{"formula": "ordered Sn0.5Si0.5O2(010) surface", "sg": "P21212", "case": "thickness t = 7.4 Å", "xc": "DFT (PBEsol)", "calculated lowest direct bandgap [eV]": 1.766}
{"formula": "ZrTi2N3", "sg": "P-3m1", "case": "(10-10) surface, 5.3 Å film", "xc": "r2SCAN meta-GGA", "average nearest-neighbour interatomic distance [Å]": 1.953, "vertical distance between the film's topmost and bottommost nuclei [Å]": 4.163, "closest atom–atom distance [Å]": 1.909}
{"formula": "ordered CuIn0.5Ga0.5O2", "sg": "Pmma", "case": "substitutional lead impurity at the gallium site (PbGa), site fraction 1/4", "xc": "r²SCAN+rVV10", "calculated maximum gap around the Fermi energy [eV]": 0.416, "calculated electronic gap between occupied and empty levels [eV]": 0.000}
{"formula": "SnSi2GeO8", "sg": "P-1", "xc": "r2SCAN meta-GGA", "D_calc [g/cm^3]": 5.669, "average nearest-neighbour interatomic distance [Å]": 1.806, "lattice parameter a [Å]": 4.414, "unit cell dimension b [Å]": 5.197, "c-axis lattice parameter [Å]": 5.199, "average distance from Ge to its 6 nearest neighbors [Å]": 1.900}
{"formula": "rock-salt SrO", "sg": "Fm-3m", "case": "(110) surface, 9.0 Å film", "expt.": "bulk SrO (Fm-3m): band gap = 5.8 eV", "xc": "HSE06@PBE", "calculated band gap E_g [eV]": 3.01}
{"formula": "NiSi", "case": "(001)-oriented slab, t ≈ 9 Å, outermost Ni atoms replaced with Pt", "xc": "DFT-LDA", "electron work function [eV]": 5.11}
{"formula": "Hf2CN", "sg": "P2/m", "case": "substitutional sulfur impurity at the nitrogen site (SN) (site 1 of 2), site fraction 1/6", "xc": "DFT-LDA", "average DOS within approximately ±0.4 eV of the Fermi level [states/eV per atom]": 0.252}
{"formula": "Bi2Te3", "sg": "R-3m", "case": "freestanding sheet, layer count 2", "expt.": "Bi2Te3 (R-3m): electron affinity = 5.2 eV", "xc": "HSE06 hybrid DFT", "conduction band minimum below the vacuum level [eV]": 4.34}
{"formula": "Ga2NP", "sg": "P3m1", "case": "(11-20) surface, 3.5 Å film", "xc": "DFT (PBEsol)", "average nearest-neighbour interatomic distance [Å]": 1.941, "vertical distance between the film's topmost and bottommost nuclei [Å]": 2.731, "closest atom–atom distance [Å]": 1.824}
{"formula": "alpha-SnSe", "sg": "Pnma", "case": "freestanding sheet, layer count 2", "expt.": "SnSe (orthorhombic (GeS-type, Pnma)): ionisation energy = 4.92 eV ((100) face, XPS secondary cut-off)", "xc": "HSE06@PBE", "ionization energy [eV]": 4.65}
{"formula": "In2GaSb3", "sg": "Imm2", "xc": "PET-OMAD-S (machine-learned potential)", "remark": "without LO-TO splitting", "maximum zone-center phonon frequency (no LO-TO splitting) [cm-1]": 201}
{"formula": "ordered MoS0.75Se1.25", "sg": "P3m1", "case": "neutral vacant sulfur site (VS) (site 1 of 3), 36 atoms/cell", "xc": "r²SCAN+D3(BJ)", "mean outward NN displacement Δr around the defect [Å]": 0.014, "displacement d_max of the most displaced host atom [Å]": 0.108}
{"formula": "Mg6S2Se3Te", "sg": "P3m1", "case": "substitutional chlorine impurity at the sulfur site (ClS) (site 1 of 2), site fraction 1/6", "xc": "DFT (PBEsol)", "remark": "doubtful: the moment doesn't fit the electron count, so bands are partly filled on this k-mesh", "net magnetic moment of the simulation cell (spin only) [μB]": 0.778, "maximum local spin moment [μB]": 0.022}
{"formula": "2H-MoSe2", "case": "substitutional tantalum impurity at the molybdenum site (TaMo), (0001)-oriented, in-plane biaxial strain of +3.6%, 1 of 8 sites doped", "xc": "HSE06 hybrid DFT", "remark": "doubtful", "net magnetic moment of the simulation cell (spin only) [μB]": 0.497, "maximum local spin moment [μB]": 0.103}
{"formula": "cubic BaSnO3", "sg": "Pm-3m", "case": "neutral Ba vacancy, 35-atom cell, from the pure elements", "xc": "DFT (PBEsol)", "defect formation energy [eV]": 9.10}
{"formula": "paraelectric SbSI", "sg": "Pnma", "case": "substitutional selenium impurity at the iodine site (SeI), site fraction 1/8", "xc": "rev-vdW-DF2", "substitution energy E_sub [eV]": 1.68}
{"formula": "ZnAl(11-20) surface", "sg": "R-3m", "case": "thickness t = 4.3 Å", "xc": "PBE+D3", "remark": "doubtful: it includes the strain energy of another functional's geometry", "surface formation energy [J/m2]": 1.23}
{"formula": "In2GaAlAs2N2", "sg": "Pm", "xc": "MACE-MPA-0 (machine-learned potential)", "average volume per atom [A^3/atom]": 19.0}
{"formula": "Na6SbBi", "sg": "P-6m2", "xc": "DFT (PBE)", "average volume per atom [A^3/atom]": 30.7}
{"formula": "AlB2-type YB2", "sg": "P6/mmm", "expt.": "volume = 11.98 Å³/atom (diffraction)", "xc": "DFT (PBEsol)", "average volume per atom [A^3/atom]": 11.8}
{"formula": "orthorhombic CaCl2(010) surface", "sg": "Pnnm", "case": "thickness t = 19.2 Å", "xc": "LAK", "conduction band minimum below the vacuum level [eV]": 2.34}
{"formula": "TiC", "case": "(001)-oriented slab, t ≈ 9 Å, outermost Ti atoms replaced with Hf", "xc": "r2SCAN meta-GGA", "calculated band gap E_g [eV]": 0.00}
{"formula": "ordered Hf0.5Zr0.5O2", "sg": "P-4m2", "case": "neutral vacant zirconium site (VZr), relative to the pure elements, supercell of 24 atoms", "xc": "DFT (PBEsol)", "remark": "doubtful: it includes the strain energy of another functional's geometry", "defect formation energy [eV]": 16.68}
{"formula": "ordered In0.25Al0.75As", "sg": "I4/mmm", "xc": "DFT (PBEsol)", "lattice parameter a [Å]": 5.374, "c-axis lattice parameter [Å]": 10.73, "D_calc [g/cm^3]": 5.310, "average nearest-neighbour interatomic distance [Å]": 2.635, "closest atom–atom distance [Å]": 2.554}